1. BaSrZnAs2 in #156: WC (remark: doubtful) density of states within about 0.2 eV of the Fermi level 0.180 states/eV per atom
2. rutile hafnium dioxide: HSE06 hybrid DFT theoretical smallest direct gap 5.675 eV; vs observed: HfO2 (phase not stated): smallest direct gap 5.9 eV
3. ScIn3O6 in #146: DFT-LDA (remark: doubtful) hole mass (harmonic mean over directions) 1.911 m_e
4. rock-salt potassium chloride in #225: r2SCAN meta-GGA volume 31.1 Å³/atom; vs observed: volume 31.15 Å³/atom (diffraction)